Computed values

C2I6Se (P21/m), at 3 GPa | r2SCAN+D3(BJ) | volume per atom: 31.5 Å3/atom
Ti2Nb4Mo8AlAg (C2/m), uniaxially strained by -0.8% along [100] | HSE06 | volume per atom: 16.0 Å3/atom
In5Ga2Sb7 (R3m) | MACE-MPA-0 (machine-learned potential) | volume per atom: 34.3 Å3/atom
spinel CuRh2S4 (Fd-3m) | GGA-PBEsol | volume per atom: 16.4 Å3/atom; vs measured: volume 16.76 Å³/atom (diffraction)
tetragonal indium monotelluride, -0.8% (100) biaxial strain | r2SCAN+SOC | volume per atom: 33.0 Å3/atom; vs measured: unstrained InTe (Fm-3m): volume 29.22 Å³/atom (diffraction)
NbMoSiC3 (P3m1), P3m1 ordering, 43% unlike pairs | PET-OMat-S (machine-learned potential) | volume per atom: 12.6 Å3/atom
NaBiPb2O6 (C2/m) | MACE-MPA-0 (machine-learned potential) | volume per atom: 17.2 Å3/atom
C4H6N4O3S2 (P-1), -1% (100) biaxial strain | r2SCAN+D4 | volume per atom: 10.5 Å3/atom; vs measured: unstrained C4H6N4O3S2 (P-1): volume 10.81 Å³/atom (100 K, diffraction)
CaAg2Se4 (I41/a), at 1 GPa | GGA-PBEsol | volume per atom: 23.3 Å3/atom
CaCu4In (F-43m), at 2 GPa | GGA-PBEsol | volume per atom: 15.0 Å3/atom
silver gallium oxide (AgGaO2) (P3m1) | r²SCAN | volume per atom: 11.5 Å3/atom; vs measured: AgGaO2 (Pna21): volume 13.59 Å³/atom (293 K, diffraction)
beta-beryllium oxide, +3% (100) biaxial strain | Tersoff (force field) | volume per atom: 8.3 Å3/atom; vs measured: unstrained BeO (P42/mnm): volume 6.97 Å³/atom (diffraction)
Cd5HgSTe5 (Pmm2) | HSE06 | volume per atom: 33.5 Å3/atom
zeta phase FeZn13, -1.2% (001) biaxial strain | GGA-PBEsol | volume per atom: 13.5 Å3/atom; vs measured: unstrained FeZn13 (C2/m): volume 14.66 Å³/atom (293 K, diffraction)
Sr2MnReO6 (Fm-3m) | r²SCAN (remark: doubtful) | volume per atom: 12.4 Å3/atom
BaSrLiRuO6 (F-43m) | r²SCAN | volume per atom: 12.5 Å3/atom